BaCrHfO6 in P-1 / DFT-r2SCAN / volume 14.3 Å³/atom
V3Mn6C in I4/mmm, spin-restricted / DFT-r2SCAN / volume 10.8 Å³/atom
AlPO4 in F222 / DFT-r2SCAN / volume 15.2 Å³/atom [experimental value: AlPO4 (P3121): volume = 12.89 Å³/atom (diffraction)]
LiAgMgSiS4 in Pc / r²SCANh / volume 20.9 Å³/atom